formula & space group & case & functional & remark & result & observed \\
\hline
(110) zinc-blende ZnO surface & - & slab thickness = 4.9 Å & RPBE & - & electron affinity 4.2 eV & ZnO (P63mc): electron affinity = 4.35 eV (approximate) \\
MoSeTe & P3̄m1, trigonal & two-dimensional crystal, layer count 1 & PBE+D3(BJ) & doubtful & IP 5.5 eV & - \\
HgZn₃S₂Se₂ & Amm2, orthorhombic & Sb at the S position (next to 4 Zn), 12.5% Sb-doped & DFT-LDA & doubtful: a missing or small moment may come from starting with too little spin, or none & net μ_spin per cell 0.000 μ_B; max. atomic spin moment ms 0.000 μ_B & - \\
Ta₂GaC MAX phase & P6₃/mmc, hexagonal & - & PET-OMat-S (machine-learned potential) & - & ΔHf -0.6 eV per atom & - \\
SnSi4C3Ge2 & P3m1 & Ga substituting for Si (site 4 of 4), 25% Ga & GGA-PBE & - & electronic density of states near the Fermi level (within about 0.4 eV) 0.140 states/eV per atom & - \\
(110) Ru₂CoPtAl₄ surface & P4/mmm, tetragonal & slab thickness = 10.5 Å & BLYP & - & electron work function 4.5 eV & - \\
Ge₅Si₇ & P3m1, trigonal & neutral Si monovacancy (site 6 of 7), Si-rich environment, 36 atoms per supercell & GGA-PBEsol & - & E_f 2.1 eV & - \\
(0001) hexagonal TaSi₂ surface & - & slab thickness = 10.9 Å & PW91 & - & electronic density of states near the Fermi level (within about 0.2 eV) 0.708 states/eV per atom & - \\
Ag2CuSn & P21/m & (010) surface, 6.8 Å film & r²SCAN & doubtful: the k-mesh, or the interpolation on it, may be too coarse & electronic density of states near the Fermi level (within about 0.2 eV) 0.368 states/eV per atom & - \\
Li₂CrO₄ & Cmcm, orthorhombic & - & GGA-PBEsol & - & ΔHf -2.1 eV per atom & Li2CrO4 (R-3): formation enthalpy = -331.9 kcal/mol (298 K) \\
NbS₂ & P6₃/mmc, hexagonal & neutral Nb monovacancy, 24-atom host supercell & optB88-vdW & - & electronic density of states near the Fermi level (within about 0.4 eV) 0.612 states/eV per atom & - \\
(112̄0) Ta₂CAl surface & R3̄m, rhombohedral & slab thickness = 9.2 Å & GGA-PBEsol & - & electronic density of states near the Fermi level (within about 0.2 eV) 0.556 states/eV per atom & - \\
(001) rock-salt LaP surface & - & slab thickness = 15.1 Å & GGA-PBEsol & doubtful & electronic density of states near the Fermi level (within about 0.2 eV) 0.062 states/eV per atom & - \\
3R-MoS₂ & - & - & r2SCAN+rVV10 & - & calculated electronic band gap 0.8 eV & - \\
(111) B32 LiCd surface & - & slab thickness = 7.8 Å & GGA-PBE & - & surface energy 0.6 J/m² & - \\
Ga₂NP & R3m, rhombohedral & neutral H at an interstitial site, 28-atom supercell, referenced to the pure elements & GGA-PBE & - & E_f 0.2 eV & - \\
SnSiS2Se2 & P1 & - & PBEsol+D3 & doubtful & conduction-band effective mass 0.36 m₀ & - \\
HfZrO₄ & I4₁/a, tetragonal & neutral Zr monovacancy, 24-atom host supercell & r²SCAN & - & mean outward displacement of first-shell atoms from the defect site 0.029 Å; maximum displacement of a host atom from its unrelaxed position 0.238 Å & - \\
InGaAl₂Sb₄ & I4̄2m, tetragonal & - & GW (G₀W₀@PBE) & - & calculated electronic band gap 1.1 eV & - \\
(100) GeSi₃ surface & P2/m, monoclinic & H-passivated thin film, t = 6.4 Å & HSE06@PBE & - & IP 5.2 eV & - \\
K2Y2S3O & Pm & - & GGA-PBEsol & - & hole effective mass (harmonic mean over directions) 0.629 m₀; Voigt–Reuss–Hill shear modulus 27.48 GPa; polycrystalline Young's modulus (Hill) 67.98 GPa; largest normal-mode wavenumber at the simulation cell's Brillouin-zone center 392.1 1/cm; ΔH_mix relative to KYS₂ (R3̄m) and KYO₂ (R3̄m) 56.04 meV/atom; Poisson's ratio (Hill) 0.237 & - \\
WS₂ & Pmn2₁, orthorhombic & two-dimensional crystal, layer count 1 & PBE+D3(BJ) & doubtful & electron work function 5.6 eV & WS2 (2H monolayer, P63/mmc): work function = 4.95 eV (monolayer, doped, UPS) \\
Sn₃GeS₄Se₄ & P3m1, trigonal & - & PET-OMat-S+D3(BJ) (machine-learned potential) & - & average volume per atom 23 Å^3/atom & - \\
(110) B1 HoS surface & - & slab thickness = 3.9 Å & GGA-PBE & - & mean nearest-neighbour distance 2.662 Å; height difference between the highest and lowest nuclei in the film 2.118 Å; shortest interatomic contact 2.662 Å & - \\
(100) ZrSe₂ surface & P2₁/c, monoclinic & slab thickness = 6.4 Å & GGA-PBEsol & doubtful: the gap is so narrow that the bands may be crossed or inverted & calculated minimum direct band gap 0.040 eV & bulk ZrSe2 (P-3m1): smallest direct gap = 1.61 eV \\
InGa₃Sb₄ & P4̄3m, cubic & - & GGA-PBE & - & bulk modulus B 42 GPa & - \\
monoclinic AlNbO₄ & - & - & HSE06@PBE & - & calculated electronic band gap 5.6 eV & - \\
(100) Sr₂HfSnO₆ surface & I4/m, tetragonal & slab thickness = 8.5 Å & GGA-PBEsol & - & mean nearest-neighbour distance 2.103 Å; height difference between the highest and lowest nuclei in the film 7.792 Å; shortest interatomic contact 1.920 Å & - \\
SrGaAl₂As & P3m1, trigonal & - & SevenNet-l3i5 (machine-learned potential) & - & elastic constant C44 15.65 GPa; Poisson's ratio (Hill) 0.366; longitudinal sound velocity vl (polycrystalline) 4.177 km s⁻¹; isotropic aggregate VS 1.921 km s⁻¹; ΘD (elastic) 223.2 K & - \\
Al₄GaAsSb₄ & Cm, monoclinic & - & PET-OMAD-S (machine-learned potential) & - & Voigt–Reuss–Hill shear modulus 29.66 GPa; polycrystalline Young's modulus (Hill) 75.00 GPa; largest normal-mode wavenumber at the simulation cell's Brillouin-zone center 331.2 1/cm; ΔH_mix relative to Ga₅AsSb₄ (Cm) and Al₅AsSb₄ (Cm) 10.21 meV/atom; Poisson's ratio (Hill) 0.264; Vickers hardness predicted by an empirical model 4.478 GPa & - \\
NaSb₂ & Fd3̄m, cubic & neutral Na monovacancy, 48-atom host supercell & r²SCAN & doubtful & electronic density of states near the Fermi level (within about 0.4 eV) 0.224 states/eV per atom & - \\
CuPt-ordered InGaSb₂ & R3m, rhombohedral & - & GGA-PBE & - & average volume per atom 34 Å^3/atom & - \\